Computed values

WC on 2.2 nm HfO2 and 0.5 nm SiO2, oxygen plane with 1 C and 2 N by PBE => threshold voltage 0.250 V, log10 of the gate leakage -4.29 A/cm², channel charge 7.64 10¹²/cm², effective work function 4.45 eV, work of separation 7.17 J/m²
NbSe3 (space group P21/m, no. 11) by vdW-DF-cx => density 6.56 g/cm³, energy above competing phases 27 meV/atom, states at Fermi level 0.29 per eV per atom [experimental value: NbSe3 (monoclinic, Pm): density 6.406 g/cm³]
BaNi2Ge2 (space group I4/mmm, no. 139) by r2SCAN+rVV10 => net magnetic moment 0.00 μB per atom
BaAsSe3 (space group P21/c, no. 14) by HSE06 => computed band gap 2.42 eV
Tb3Ni4Cd2 (space group R3m, no. 160) by r²SCAN => volume 18.8 Å³ per atom
SnWO4 (space group P213), start: r²SCAN by GW (G0W0 from r2SCAN) => computed band gap 5.72 eV [experimental value: optical gap 2.91 eV (β, powder, microcubes)]
SrZnSi (space group P63/mmc, no. 194) by r²SCAN => formation energy -0.52 eV per atom
Li2WO4 (space group I-42d, no. 122) by PBE0 => volume 12.7 Å³ per atom [experimental value: Li2WO4 (C2/c): volume 10.36 Å³/atom (diffraction)]
AcOF (space group F-43m), ion: Cu, by: interstitial, directions: 1 by r2SCAN (on a learned potential's structures, which DFT didn't relax again where its forces were small, with any size correction from that potential's own relaxations) => migration barrier for interstitial Cu 2.42 eV
Cs2AgSbCl6 double perovskite (space group Fm-3m, no. 225) by HSE06 => computed band gap 2.15 eV
BaY4In5 (space group P4/mmm, no. 123) by PBE => volume 28.8 Å³ per atom
YRhIn (space group P-62m, no. 189) by r²SCAN => density 8.03 g/cm³, energy above competing phases -24 meV/atom, cohesive energy 4.82 eV/atom, states at Fermi level 0.54 per eV per atom
chabazite-type SiO2 with 2 bridging CF2 groups by the DFT code (rVV10) => static permittivity 3.03, binding of H2O 46.4 kJ/mol, density 1.59 g/cm³
NaVO2(OH)2 (space group Fdd2, no. 43) by r²SCAN => computed band gap 3.88 eV
NaAgBr2 (space group R-3m, no. 166) by r2SCAN+rVV10 => volume 24.6 Å³ per atom
Ir2Be (space group I4/mmm) by PBE => net magnetic moment 0.00 μB per atom